{"compound": "Fe₄IrCoSi₂", "space_group": "P4̄m2", "method": "PET-OMat-S (machine-learned potential)", "GH [GPa]": 89.60, "aggregate Young's modulus Y (VRH) [GPa]": 236.9, "C11 [GPa]": 359.7, "C12 [GPa]": 122.7, "C13 [GPa]": 182.6, "C33 [GPa]": 304.1}
{"compound": "CdPb₄S₅", "space_group": "I4/mmm", "system": "+1% strain applied along the [100] axis", "method": "GW (G0W0@HSE06)", "theoretical electronic band gap [eV]": 1.3}
{"compound": "Cu₆BiSbSe₈", "space_group": "Amm2", "system": "under biaxial strain of +1.2% in the (001) plane", "method": "r2SCAN", "longest Sb bond length in the first coordination shell [Å]": 2.697, "lattice strain perpendicular to the (001) planes [%]": -1.799}
{"compound": "NbIr₈", "space_group": "I4/mmm", "method": "SevenNet-0 (machine-learned potential)", "bulk modulus K [GPa]": 323}
{"compound": "Sr₂Pt₆Sn", "space_group": "C2/m", "method": "WC", "theoretical electronic band gap [eV]": 0.0}
{"compound": "Cs3ScF6", "space_group": "Fm-3m", "method": "PBEsol", "formation enthalpy [eV per atom]": -3.3}
{"compound": "TiVPtS₆", "space_group": "Cm", "system": "ε_biax = -3% in the (010) plane, all other strains zero", "method": "r2SCAN+D3(BJ)", "magnetic moment per atom [Bohr magnetons per atom]": 0.1}
{"compound": "Co₂PtPd", "space_group": "P4/mmm", "system": "+0.5% strain applied along the [001] axis", "method": "PBEsol", "magnetic moment per atom [Bohr magnetons per atom]": 1.1}
{"compound": "Sr2YO3F", "space_group": "P4/nmm", "method": "optPBE-vdW", "theoretical electronic band gap [eV]": 3.1}
{"compound": "Cs2NaMnH6", "space_group": "P-3m1", "system": "spins 120° spiral", "method": "WC", "largest single-site spin moment (m_max) [μ_B]": 2.059, "energy difference ΔE with respect to the FM-initialised solution [meV per Mn atom]": -0.585}
{"compound": "GdOH", "space_group": "R3̄m", "method": "PBEsol", "remark": "without LO-TO splitting", "ω_max(Γ) [cm^-1]": 1052}
{"compound": "SrHg₂Ga₂", "space_group": "P4/nmm", "system": "under biaxial strain of +2% in the (110) plane", "method": "PET-OMat-S (machine-learned potential)", "volume [Å³ per atom]": 26}
{"compound": "NbCoNi₂Si₅", "space_group": "Imm2", "method": "SOGGA11", "DOS within ~0.2 eV of EF [states/eV per atom]": 0.369}
{"compound": "Ag₂GeSTe₂", "space_group": "Cmc2₁", "method": "B1WC", "absorption edge at α = 10 μm⁻¹ [eV]": 1.352, "reflectivity at 589 nm [%]": 30.24, "refractive index at a wavelength of 589 nm": 3.062, "extinction coefficient at 589 nm": 1.028, "refractive index at a wavelength of 193 nm": 1.852, "extinction coefficient at 193 nm": 1.837}
{"compound": "NbW₃Ni₄Ge₄", "space_group": "Pm", "system": "under biaxial strain of +0.75% in the (001) plane", "method": "HSE06", "volume [Å³ per atom]": 14}
{"compound": "Li2CdSiS2Te2", "space_group": "C2", "method": "PBEsol", "conduction-band effective mass [mₑ]": 0.20}
{"compound": "Rb₄MoS₄", "space_group": "P4̄3m", "method": "HSE06@PBE", "largest single-site spin moment (m_max) [μ_B]": 1.349}
{"compound": "Ti₃S₄SeTe", "space_group": "P3m1", "system": "under 8 GPa pressure", "method": "rev-vdW-DF2", "theoretical electronic band gap [eV]": 0.0}
{"compound": "Mg₄SSe₂Te", "space_group": "Aem2", "method": "GW (G0W0@HSE06)", "theoretical electronic band gap [eV]": 3.3}
{"compound": "α-oxygen", "method": "LDA", "magnetic moment per atom [Bohr magnetons per atom]": 1.0}
{"compound": "CoPtFe₅", "space_group": "R3m", "method": "MACE-MPA-0 (machine-learned potential)", "GH [GPa]": 29.25, "aggregate Young's modulus Y (VRH) [GPa]": 82.56, "C11 [GPa]": 274.2, "C12 [GPa]": 129.1, "C13 [GPa]": 89.04, "C33 [GPa]": 242.0}
{"compound": "KHgF₃", "space_group": "Pm3̄m", "method": "PBEsol+D3", "volume [Å³ per atom]": 18, "lab value": "KHgF3 (Cmmm): volume 17.15 Å³/atom (diffraction)"}
{"compound": "In₂WO₆", "space_group": "I4̄2m", "method": "r2SCAN0", "theoretical electronic band gap [eV]": 4.7}
{"compound": "cubic barium zirconate", "method": "LDA", "remark": "doubtful", "hole effective mass (harmonic mean over directions) [mₑ]": 1.214}
{"compound": "ordered SnS₀.₅Se₁.₅", "space_group": "Cm", "method": "LDA", "remark": "doubtful: it includes the strain energy of another functional's geometry", "formation enthalpy [eV per atom]": -0.2}
{"compound": "LaZr₂Si", "space_group": "Cmcm", "method": "MACE-MPA-0 (machine-learned potential)", "volume [Å³ per atom]": 24}
{"compound": "VNiGa", "space_group": "P6₃/mmc", "method": "PET-OMat-S (machine-learned potential)", "remark": "without LO-TO splitting", "ω_max(Γ) [cm^-1]": 269}
{"compound": "La2CdSi2", "space_group": "C2/m", "method": "MS0", "remark": "doubtful: it includes the strain energy of another functional's geometry", "formation enthalpy [eV per atom]": -0.5}
{"compound": "Ti₂Ag", "space_group": "I4/mmm", "system": "-2.25% uniaxial deformation along [001], cell otherwise fixed", "method": "LDA", "DOS within ~0.2 eV of EF [states/eV per atom]": 0.672, "⟨vF⟩ [10⁵ m/s]": 3.339}
{"compound": "ZnSiSe", "space_group": "P3m1", "method": "r2SCAN+SOC", "volume [Å³ per atom]": 18}
{"compound": "Nb₂MnPt₉", "space_group": "P4/mmm", "method": "PET-OMat-S (machine-learned potential)", "remark": "without LO-TO splitting", "ω_max(Γ) [cm^-1]": 213}
{"compound": "MgPt2Al", "space_group": "P4/mmm", "method": "rSCAN", "remark": "doubtful: it includes the strain energy of another functional's geometry", "formation enthalpy [eV per atom]": -1.0}